Simulation summary

CGaTaTi (space group P-3m1, no. 164), +1.5% biaxial strain in the (0001) plane | GAM | V/N: 14.1 Å^3/atom
MoC (space group Cmcm), at 12 GPa | DFT-r2SCAN | V/N: 10.5 Å^3/atom
NiAuSn4 (space group P4/mmm) | SOGGA | V/N: 22.0 Å^3/atom
vacancy-ordered layered perovskite cesium bismuth bromide, +3% biaxial strain in the (0001) plane | DFT-r2SCAN | V/N: 41.3 Å^3/atom [measured: unstrained Cs3Bi2Br9 (P-3m1): volume = 38.79 Å³/atom (diffraction)]
BaTl2Te4 (space group Cccm) | PET-OMat-S (machine-learned potential) | V/N: 40.2 Å^3/atom
AuLa3S6 (space group P-1, no. 2), -3.6% biaxial strain in the (001) plane | r2SCAN+SOC | V/N: 25.3 Å^3/atom
strontium dialuminate (SrAl4O7) (space group C2/c, no. 15), -1% uniaxial strain along [010] | DFT-r2SCAN | V/N: 13.0 Å^3/atom [measured: unstrained SrAl4O7 (C2/c): volume = 13.03 Å³/atom (diffraction)]
BrILa2S2 (space group Pmm2, no. 25) | HSE06+D3 | V/N: 36.8 Å^3/atom
CaGaIrLa (space group Amm2, no. 38) | r2SCAN+SOC | V/N: 24.9 Å^3/atom
MgZnSc4O8 (space group R3m) | DFT-PBEsol | V/N: 11.7 Å^3/atom
BiCs2LaTe4 (space group P2/m, no. 10) | DFT-PBEsol | V/N: 40.8 Å^3/atom
PPt5Ti (space group P4/mmm, no. 123) | DFT-HSE06 | V/N: 15.0 Å^3/atom
Sn2Y2Cu2As3P (space group Cm) | DFT-HSE06 | V/N: 22.9 Å^3/atom
TaRhAgCu (space group F-43m) | DFT-HSE06 | V/N: 15.1 Å^3/atom
hexagonal vanadium disilicide | rVV10 | V/N: 12.9 Å^3/atom [measured: volume = 12.82 Å³/atom (diffraction)]
Ge3Si3Sn2 (space group Pm, no. 6) | vdW-DF3-opt2 | V/N: 24.7 Å^3/atom